DFT results

## tausonite (SrTiO₃)
PBE0 results
volume: 11.8 Å³/atom
experiment: volume 11.91 Å³/atom (diffraction)